Calculated properties

compound & space group & case & method & remark & result & observed \\
\hline
Ti-Ir compound Ti5Ir3 & P63/mcm, no. 193 & neutral H in an interstitial position, pure-element reservoirs, 32-atom supercell & vdW-DF3-opt1 & doubtful: it includes the strain energy of another functional's geometry & formation energy -0.8 eV & - \\
copper indium chromium selenide CuInCr4Se8 & I-4m2, no. 119 & Bi replacing Se (next to 3 Cr and 1 Cu), 1 of 16 replaced & DFT-r2SCAN & - & density of states within about 0.4 eV of the Fermi level 0.154 states/eV per atom; spin polarisation near the Fermi level 52.52 %; net spin moment of the cell 22.95 μB; largest spin moment on one atom 3.145 μB & - \\
Ba2Bi2O2Te3 & C2/m, no. 12 & (010) surface, slab thickness = 8.7 Å & DFT-r2SCAN & - & surface energy 0.5 J/m² & - \\
Ta3NbP4 & Imm2 & (100) surface, 4.9 Å film & HSEsol & - & calculated band gap 0.0 eV & - \\
SrCuMnSe3 & Cmcm & (110) surface, 3.7 Å film & DFT-r2SCAN & - & largest spin moment on one atom 4.088 μB & - \\
Mg-Rh-Ag compound Mg3RhAg2 & P-3m1, no. 164 & (10-10) surface, slab thickness = 11.8 Å & DFT-r2SCAN & - & work function 3.7 eV & - \\
Ba-Ni-Cu compound Ba2NiCu & R3m, no. 160 & - & DFT-PBEsol & - & density of states within about 0.4 eV of the Fermi level 0.843 states/eV per atom & - \\
Ti4C2AsP & P-6m2 & - & r2SCAN+SOC & - & calculated band gap 0.0 eV & - \\
AgSe2NbO7 & Cmcm, no. 63 & Bi replacing Se, 1 of 8 replaced & DD-RSH-CAM & doubtful & calculated widest gap near the Fermi level 2.084 eV & undoped AgSe2NbO7 (Cmcm): band gap = 3.12 eV (powder, 295 K, diffuse reflectance) \\
Zr5Te6 & P-3m1 & Sb substituting for Zr (site 1 of 4), 1 in 15 & r2SCAN+SOC & doubtful: it includes the strain energy of another functional's geometry & substitution energy 3.1 eV & - \\
barium scandium oxide Ba4Sc3O10 & I4/mmm, no. 139 & neutral O vacancy (site 2 of 4), 34-atom simulation cell & DFT-r2SCAN & - & mean outward shift of the defect site's first shell of neighbours 0.211 Å; largest shift of a host atom 0.224 Å & - \\
Hf-Pt-Pd compound Hf2Pt3Pd & P4mm, no. 99 & - & PET-MAD-S 1.6 (machine-learned potential) & - & volume 17 Å³ per atom & - \\
CuAsSe2 & Pna21, no. 33 & - & DFT-PBEsol & - & formation energy -0.1 eV per atom & CuAsSe2 (phase not stated): formation enthalpy = -73.8 kJ/mol (298 K, EMF) \\
Sr2NiCu3Si2 & P3m1 & (11-20) surface, 6.1 Å film & DFT-PBEsol & - & density of states within about 0.2 eV of the Fermi level 0.697 states/eV per atom & - \\
Hf-Zr-Bi compound HfZrBi & I4mm, no. 107 & - & MACE-MPA-0 (machine-learned potential) & - & bulk modulus 107 GPa & - \\
Sn2PtS3Se3 & P3m1, no. 156 & Ga replacing Sn (site 1 of 2), Ga doping level: 12.5% & r2SCAN+D3(BJ) & doubtful: the moment doesn't fit the electron count, so bands are partly filled on this k-mesh & net spin moment of the cell 0.588 μB; largest spin moment on one atom 0.055 μB & - \\
dittmarite-type KH2MnPO5 & - & - & DFT-HSE06 & not the ground state & largest spin moment on one atom 4.611 μB & - \\
Pd-Au-Cu compound Pd4AuCu & P4/mmm, no. 123 & (110) surface, slab thickness = 11.7 Å & DFT-PBEsol & - & work function 5.3 eV & - \\
Tl2MnBr2Cl4 & I4/mmm, no. 139 & - & DFT (LDA) & - & net magnetic moment 0.3 μB per atom & - \\
Mg2Zn3S4Te & R3m, no. 160 & (11-20) surface, slab thickness = 3.9 Å & DFT-r2SCAN & - & ionization potential 6.2 eV & - \\
barium magnesium bismuth fluoride BaMgBiF & P4/nmm, no. 129 & (100) surface, slab thickness = 13.9 Å & DFT-PBEsol & - & electron affinity 2.4 eV & - \\
scandium indium gallium nitride Sc2In2GaN5 & Immm, no. 71 & Ti replacing Sc, 1 of 6 replaced & SCAN0 & doubtful & calculated widest gap near the Fermi level 1.667 eV & - \\
cobalt nickel silicide CoNiSi & Pnma, no. 62 & - & DFT-r2SCAN & - & volume 10 Å³ per atom & - \\
Mn-Ga compound Mn3Ga4 & R-3m, no. 166 & (10-11) surface, slab thickness = 7.1 Å & HISS & - & density of states within about 0.2 eV of the Fermi level 0.238 states/eV per atom; spin polarisation near the Fermi level -6.40 %; largest spin moment on one atom 4.283 μB & - \\